Simulation summary

| Formula | Space group | Case | Method | Atomic volume [Å³ per atom] | lab value |
|---|---|---|---|---|---|
| orthorhombic Ca-Ga compound CaGa | Cmcm, No. 63 | - | PBEsol | 24.8 | - |
| wurtzite LiI | - | - | PBEsol | 31.8 | LiI (Fm-3m): volume = 27.00 Å³/atom (diffraction) |
| orthorhombic zirconium titanium oxide ZrTi₃O₈ | C222, No. 21 | - | rigid-ion Morse (force field) | 12.1 | - |
| MAX-phase Ta₂GaC | - | - | PET-OMat-S (machine-learned potential) | 14.5 | - |
| Li2O | Fm-3m | - | PBE+D3 | 8.0 | volume = 8.18 Å³/atom (diffraction) |
| O3-NaRhO₂ | - | - | PBE | 11.3 | volume = 10.75 Å³/atom (diffraction) |
| RuO2 | P42/mnm | at 3 GPa | PBE | 10.5 | RuO2 (P42/mnm) at ambient pressure: volume = 10.46 Å³/atom (diffraction) |
| trigonal lead niobium oxide PbNb₂O₆ | P3̄1m, No. 162 | - | PET-OMAD-S (machine-learned potential) | 14.3 | PbNb2O6 (R3m): volume = 13.62 Å³/atom (diffraction) |